First-principles data

rubidium potassium selenide (RbKSe5) (space group Cm) was studied in DFT (PBEsol), where its unit-cell edge length a equals 10.53 angstrom, its b-axis lattice constant equals 8.388 angstrom, its unit cell dimension c equals 5.144 angstrom, its crystallographic density D_x equals 4.283 g/cm³, its average nearest-neighbour interatomic distance equals 2.709 angstrom and its β angle of the conventional unit cell equals 117.5 degrees.

Within DFT (r2SCAN), calcium gold oxide (CaAuO2) (space group C2/m) is found to have a total (electronic + ionic) dielectric constant of 16.

Within optB86b-vdW, the Zr-Co-Ni-Ga compound Zr3CoNi2Ga3 (space group P-62m) is found to have a DOS near E_F (about ±0.2 eV) of 0.687 states/eV per atom.

Within PET-OMat-S (machine-learned potential), zirconium titanium molybdenum nitride (ZrTiMo2N2) (space group Pm) is found to have a B_0 of 217 GPa.

lanthanum lutetium oxide (LaLu3O6) (space group Pmn2_1) was studied in DFT (PBEsol), where its average volume per atom equals 13 Å³/atom.

sodium indium lead oxide (NaInPbO4) (space group I-4) was studied in DFT (r2SCAN) (remark: without LO-TO splitting), where its highest phonon wavenumber at q = 0 (without LO–TO splitting) equals 649 1/cm.

Within PET-OMat-S+D3(BJ) (machine-learned potential), Rb2P3N3 (space group Fmmm) (remark: doubtful: it relaxed to a cell whose proportions differ from the given one's by over 8%) is found to have an average volume per atom of 24 Å³/atom.

Within DFT (r2SCAN), Cd2SnHgS2Te2 (space group Cm) is found to have an average volume per atom of 31 Å³/atom.

CBrN (space group Pmmn) (under an applied pressure of 2 GPa) was studied in DD-RSH-CAM, where its calculated band gap equals 8.0 eV.

titanium vanadium carbide (TiVC2) (space group P6_3/mmc) was studied in MACE-MPA-0 (machine-learned potential) (remark: without LO-TO splitting), where its highest phonon wavenumber at q = 0 (without LO–TO splitting) equals 617 1/cm.

Al3PAsSb (space group C222) was studied in HLE17, where its m_e* equals 0.19 m0.

VHf2S3Se3 (space group P3m1) was studied in HISS, where its net magnetization equals 0.1 μB/atom.

lead chloride (PbCl2) (space group P2_1/m) ((100) plane strained biaxially by +1.5%) was studied in DSH, where its calculated minimum direct band gap equals 5.724 eV. In experiments on PbCl2 (Pnma), the band gap is 4.86 eV (probably a direct gap, at an unstated temperature, from optical spectra, on microcrystals embedded in NaCl).

yttrium scandium gallium nitride (Y2Sc2GaN5) (space group Immm) was studied in r2SCAN+rVV10, where its calculated band gap equals 0.9 eV.

Rb2OsO2F4 (space group C2/m) (+0.75% shear strain between [010] and [100]) was studied in r2SCAN+D3(BJ)-ATM, where its total (electronic + ionic) dielectric constant equals 7.

K2YBiSeS3 (space group Pm) was studied in hybrid DFT (HSE06), where its calculated band gap equals 2.7 eV.